Calculated properties

Crystal	Space group	System	Functional	Remark	Result	measured
Hf2CO	P4/nmm	on the lattice of Hf2CN	GAM	-	DOS near EF (about ±0.2 eV) 0.358 states/eV per atom	-
B1 tantalum(IV) carbide	-	+3% uniaxial strain along [110]	HSE06	-	DOS near EF (about ±0.2 eV) 0.257 states/eV per atom; mean Fermi velocity ⟨vF⟩ 11.59 10⁵ m/s; uniaxial stress (tension positive) 15.12 GPa	-
Li3Zn	I4/mmm	-	optB88-vdW	-	DOS near EF (about ±0.2 eV) 0.381 states/eV per atom; mean Fermi velocity ⟨vF⟩ 8.461 10⁵ m/s	-
In4AlN2Sb3	R3m	-	MS0	doubtful	DOS near EF (about ±0.2 eV) 0.177 states/eV per atom	-
CdPbS2	P4/mmm	-	MS-PBEl	-	DOS near EF (about ±0.2 eV) 0.115 states/eV per atom	-
orthorhombic tungsten monophosphide	-	+1.5% biaxial strain in the (001) plane	r2SCAN	-	DOS near EF (about ±0.2 eV) 0.387 states/eV per atom; strain energy 6.276 meV atom⁻¹; mean biaxial stress (tension positive) 4.542 GPa	-
GeSi6C	R3m	+2.4% uniaxial strain along [1-100]	BEEF-vdW	-	DOS near EF (about ±0.2 eV) 0.041 states/eV per atom; strain energy 4.972 meV atom⁻¹; uniaxial stress (tension positive) 3.614 GPa	-
Ta7Al	Cmmm	on the lattice of V7Al	PBEsol	-	DOS near EF (about ±0.2 eV) 0.672 states/eV per atom	-
ZrTiSi	P-62m	-	rev-vdW-DF2	-	DOS near EF (about ±0.2 eV) 0.709 states/eV per atom	-
LaPt2Al2B	P4/mmm	-	LDA	-	DOS near EF (about ±0.2 eV) 0.574 states/eV per atom	-
LaPd5Al2	I4/mmm	-	LDA	-	DOS near EF (about ±0.2 eV) 0.305 states/eV per atom	-
Nb2TiSiC4	P3m1	+2.4% uniaxial strain along [11-20], other dimensions held	LDA	-	DOS near EF (about ±0.2 eV) 0.460 states/eV per atom	-
Nb3B4	Immm	-	r²SCAN+rVV10+SOC	-	DOS near EF (about ±0.2 eV) 0.282 states/eV per atom	-
CaCoF6	R-3m	on the lattice of BaCoF6	PBEsol	-	DOS near EF (about ±0.2 eV) 0.791 states/eV per atom; spin polarization near the Fermi level -99.98 %; maximum site-projected spin moment 0.748 μ_B	-
NbZn	P21/m	on the lattice of MoZn	HSE06	-	DOS near EF (about ±0.2 eV) 0.453 states/eV per atom	-
Ca2RhPt3	R-3m	-	WC	-	DOS near EF (about ±0.2 eV) 0.420 states/eV per atom	-
WRu3N4	Pmm2	-	r2SCAN	-	DOS near EF (about ±0.2 eV) 0.598 states/eV per atom	-
famatinite Cu3SbS4	I-42m	+1.6% biaxial strain in the (100) plane	r²SCAN+SOC	-	DOS near EF (about ±0.2 eV) 0.160 states/eV per atom; strain energy 2.491 meV atom⁻¹; mean biaxial stress (tension positive) 1.318 GPa	-
BaCu2	P6/mmm	-	HSEsol	-	DOS near EF (about ±0.2 eV) 0.414 states/eV per atom; mean Fermi velocity ⟨vF⟩ 5.122 10⁵ m/s; isotropic shear modulus μ (Hill approximation) 19.40 GPa; Young's modulus E in the Hill approximation 50.07 GPa; C11 69.11 GPa; C12 30.70 GPa	-
La2PdCuGe2	P-6m2	-	WC	-	DOS near EF (about ±0.2 eV) 0.591 states/eV per atom	-
Al4NPSb2	Pm	-	TASK	-	DOS near EF (about ±0.2 eV) 0.057 states/eV per atom	-
vanadium disilicide	Fm-3m	-	r2SCAN	-	DOS near EF (about ±0.2 eV) 0.848 states/eV per atom; mean Fermi velocity ⟨vF⟩ 4.159 10⁵ m/s; direction-averaged Drude plasma frequency 5.521 eV; mean ρ0 × λ over crystal directions 8.278 10⁻¹⁶ Ω m²; E − E(P6422) 732.7 meV atom⁻¹	VSi2 (P6422): plasma energy 2.75 eV (from optical constants)
Hg2PdCu3	P-3m1	-	LDA	-	DOS near EF (about ±0.2 eV) 0.329 states/eV per atom	-
LaRhBN	P4/nmm	-	LDA	-	DOS near EF (about ±0.2 eV) 0.224 states/eV per atom	-